Calculated properties

PBEsol gives triclinic Ge₂PbSi₄Sn₅ (space group P1, No. 1) a formation energy from the elements of 0.1 eV per atom.
r2SCAN+SOC gives trigonal Ge₂MgRh₂Sr (space group P3̄m1, No. 164) a formation energy from the elements of -0.7 eV per atom.
MS2 gives trigonal MgS₃Se₃Zn₅ (space group P3m1, No. 156) (remark: doubtful: it includes the strain energy of another functional's geometry) a formation energy from the elements of -0.8 eV per atom.
r2SCAN gives Mg2Cu3Sb (space group P-3m1) a formation energy from the elements of 0.0 eV per atom.
AM05 predicts that TaZr2W3C3 (space group P3m1) (remark: doubtful: it includes the strain energy of another functional's geometry) has a formation energy from the elements of -0.4 eV per atom.
r2SCAN predicts that orthorhombic Mo₂Ti (space group Cmcm, No. 63) has a formation energy from the elements of -0.1 eV per atom.
mBEEF gives tetragonal ordered BeZn₀.₅Cd₀.₅Se₂ (space group I4̄, No. 82) a formation energy from the elements of -0.8 eV per atom.
TM predicts that cubic Laves phase Co₂Zr has a formation energy from the elements of -0.3 eV per atom. Experiment gives it a formation enthalpy of -107 kJ/mol (298 K, direct synthesis calorimetry).
PBEsol gives tetragonal BiInNi₂Ti₂ (space group I4̄2d, No. 122) a formation energy from the elements of -0.4 eV per atom.
HSE06 predicts that rhombohedral ordered In₀.₇₅Ga₀.₂₅P₀.₇₅As₀.₂₅ (space group R3m, No. 160) has a formation energy from the elements of -0.3 eV per atom.
BEEF-vdW predicts that hexagonal CsIBr₂ (cesium dibromoiodate(I)) (space group P6₃/mmc, No. 194) (remark: doubtful: it relaxed to a cell whose proportions differ from the given one's by over 8%) has a formation energy from the elements of -1.2 eV per atom.
SevenNet-0 (machine-learned potential) predicts that Sc2PbHfO6 (space group R3) has a formation energy from the elements of -3.0 eV per atom.
optB86b-vdW gives SrMgZn2H4F4 (space group Cmmm) (remark: doubtful: it includes the strain energy of another functional's geometry) a formation energy from the elements of -1.6 eV per atom.
PBEsol predicts that orthorhombic AsBi₂Sc₄Te (space group Cmmm, No. 65) has a formation energy from the elements of -1.0 eV per atom.
PBEsol predicts that orthorhombic C₃NbTaV (space group Imm2, No. 44) has a formation energy from the elements of -0.6 eV per atom.
HSE06 gives rhombohedral IrMo₃Zr₂ (space group R3̄m, No. 166) a formation energy from the elements of -0.3 eV per atom.